Computed values

As measured, Fe (Im-3m) has a shear modulus of 81 GPa (bcc), a Young's modulus of 197 GPa (refined iron) and a C11 of 237 GPa (α, single crystal). According to RPBE, alpha-Fe has a density of states within about 0.2 eV of the Fermi level of 0.995 states/eV per atom, a mean Fermi velocity of 3.753 10⁵ m/s, a spin polarisation near the Fermi level of 42.32 %, a shear modulus (Hill average) of 70.69 GPa, a Young's modulus (Hill average) of 186.0 GPa and an elastic constant C11 of 240.9 GPa.

At the LDA level, Ti4Ir5Ni [P4/mmm] (remark: doubtful: it includes the strain energy of another functional's geometry) shows a formation energy of -0.7 eV/atom.

At the MS2 level, monoclinic ordered Hf₀.₂₅Ti₀.₇₅Si [Pm] shows a density of states within about 0.2 eV of the Fermi level of 0.274 states/eV per atom.

At the HSE03 level, cubic Al₂Si₂O₇ [Fd-3m] (pressure: 6 GPa) shows a computed smallest direct gap of 5.930 eV.

As measured, RuSi (phase not stated) has a formation enthalpy of -84.098 kJ/mol. According to PET-OMAD-S (machine-learned potential), cubic RuSi [F-43m] has a formation energy of 0.4 eV/atom.

When ZnTe (cubic, F-43m) is measured, the band gap is 2.26 eV (300 K). According to GLLB-SC, hexagonal ZnTe [P6₃mc] has a computed smallest direct gap of 2.106 eV.

According to PBE0@PBE, a sheet of In2SeS has a computed smallest direct gap of 2.963 eV.

As measured, CdI2 (P63mc) has a smallest direct gap of 3.8 eV (at an unstated temperature, by optical reflectivity, on a single crystal). According to rVV10, tetragonal CdI₂ [P4₂/nmc] has a computed smallest direct gap of 1.690 eV.

According to PBE, tetragonal Cs₂GeSnCl₆ [P4/mmm] has a hole mass (harmonic mean over directions) of 0.104 m_e.

According to GLLB-SC, monoclinic SnSi₂O₆ [C2/c] (under biaxial strain of -0.5% in the (100) plane) has a computed smallest direct gap of 6.163 eV.

According to PBE, InN has a lowest optical phonon at the zone centre (negative if imaginary) of 83.10 cm⁻¹.

At the EAM (force field) level, hexagonal Co₅Cu₃ [P-6m2] (under biaxial strain of -2.4% in the (0001) plane) shows an energy relative to the unstrained cell of 14.70 meV/atom and a mean in-plane stress, positive in tension of -9.172 GPa.

According to LDA, monoclinic ordered Sn₀.₅Si₀.₅O₂ [C2] (-0.8% strain applied along the [010] axis) has a volume of 16 Å³/atom.

According to HSE06@PBE, tetragonal LaTaO₄ [P-4m2] has a computed smallest direct gap of 4.519 eV.

When RuO2 (P42/mnm) is measured, the volume is 10.46 Å³/atom (diffraction). At the PBEsol level, RuO2 [P42/mnm] shows a volume of 10 Å³/atom.

At the rigid-ion Morse (force field) level, tetragonal Ba₂ZrTiO₆ [P4/mmm] (under biaxial strain of -2% in the (110) plane) shows a volume of 13 Å³/atom.